DFT results

Measurements on SrZnO2 (Pnma) find a volume of 13.90 Å³/atom (diffraction). We ran r²SCAN on rhombohedral SrZnO2 (R-3m) and found that its volume per atom is 18.9 Å3/atom. When orthorhombic RuAl2 (Fddd) (+2.4% [010] uniaxial strain) is calculated with PBEsol, the volume per atom is 13.9 Å3/atom. When VIrRhCo (Pmmm) (at 2 GPa) is calculated with LDA, the volume per atom is 12.2 Å3/atom. When V7Ag (I4/mmm) is calculated with OFR2, the volume per atom is 13.5 Å3/atom. When Ba3BiO (Pm-3m) (-1% biaxial strain in the (111) plane) is calculated with PET-OMat-S (machine-learned potential), the volume per atom is 33.1 Å3/atom. We ran r²SCAN on Zn2GaMg (Pmma) (-2% uniaxial strain along [001]) and found that its volume per atom is 16.3 Å3/atom. We ran HSE06+D3 on AgAuS (P21/m) and found that its volume per atom is 22.6 Å3/atom. When rhombohedral BaIrRh2In4 (R-3m) (+4.5% isotropic strain within the (11-20) plane) is calculated with r²SCAN, the volume per atom is 24.0 Å3/atom. We ran PBEsol on cubic MoC (F-43m) and found that its volume per atom is 12.5 Å3/atom. When rhombohedral MgAl2GeO6 (R3) is calculated with PBEsol, the volume per atom is 9.1 Å3/atom. We ran r²SCAN+rVV10 on triclinic C2H8FNOGe (P-1) (at 4.5 gigapascals) and found that its volume per atom is 7.6 Å3/atom. We ran HSE06 on tetragonal CsHI2 (I4/mcm) (-0.5% [100] uniaxial strain) and found that its volume per atom is 44.0 Å3/atom. When Y2AuCu (Fm-3m) is calculated with PBEsol, the volume per atom is 21.3 Å3/atom. We ran PBEsol on hexagonal LaAlSiO (P63mc) and found that its volume per atom is 19.3 Å3/atom. Experiment gives Ba2LaRuO6 (P-1) a volume of 15.59 Å³/atom (diffraction). When triclinic Ba2LaRuO6 (P-1) is calculated with HSE06, the volume per atom is 15.5 Å3/atom. When AuNi2InSn4 (P-3m1) (+1% biaxial strain in the (11-20) plane) is calculated with HSE12, the volume per atom is 20.7 Å3/atom. We ran r²SCAN on monoclinic HgSnZn2Te4 (C2/m) and found that its volume per atom is 26.7 Å3/atom. We ran r²SCAN on KBaHgBi (F-43m) and found that its volume per atom is 37.2 Å3/atom. We ran r²SCAN+rVV10 on rhombohedral NbSn2S3Se3 (R3) (at 6 gigapascals) and found that its volume per atom is 21.5 Å3/atom. When orthorhombic TiRuPtCu (Pmmm) (at 6 gigapascals) is calculated with HSE12s, the volume per atom is 13.3 Å3/atom. We ran r²SCAN-L on trigonal TaNbVN3 (P3m1) (+1% isotropic strain within the (0001) plane) and found that its volume per atom is 10.4 Å3/atom. Measurements on C7H8N4S (P21) find a volume of 10.49 Å³/atom (296 K, diffraction). When monoclinic C7H8N4S (P21) is calculated with HSE06+D3(BJ), the volume per atom is 10.1 Å3/atom. When CrCu5 (P4/mmm) is calculated with PBEsol (remark: not the ground state; doubtful), the volume per atom is 11.3 Å3/atom. We ran r²SCAN on tetragonal NiPdCu4Zn6 (I4/mmm) and found that its volume per atom is 12.6 Å3/atom. We ran PET-OMat-S (machine-learned potential) on ZnGeSi2N4 (I-4) and found that its volume per atom is 11.5 Å3/atom. When monoclinic Rb4TiVF10 (C2/m) is calculated with PBEsol, the volume per atom is 18.3 Å3/atom. We ran OFR2 on tetragonal Hf2TaSi2 (P4/mbm) and found that its volume per atom is 16.9 Å3/atom. We ran r²SCAN on hexagonal K2In (P6/mmm) and found that its volume per atom is 39.7 Å3/atom. When monoclinic Mn6Fe3Co2Ni (Cm) is calculated with MEAM (force field), the volume per atom is 11.8 Å3/atom. We ran r²SCAN on tetragonal PtCuAsO (P4/nmm) and found that its volume per atom is 16.6 Å3/atom. When tetragonal Fe6MnGe (P4/mmm) is calculated with PET-OMat-S (machine-learned potential), the volume per atom is 11.5 Å3/atom. We ran PBEsol on zinc blende SiGe (-1% [001] uniaxial strain) and found that its volume per atom is 21.1 Å3/atom.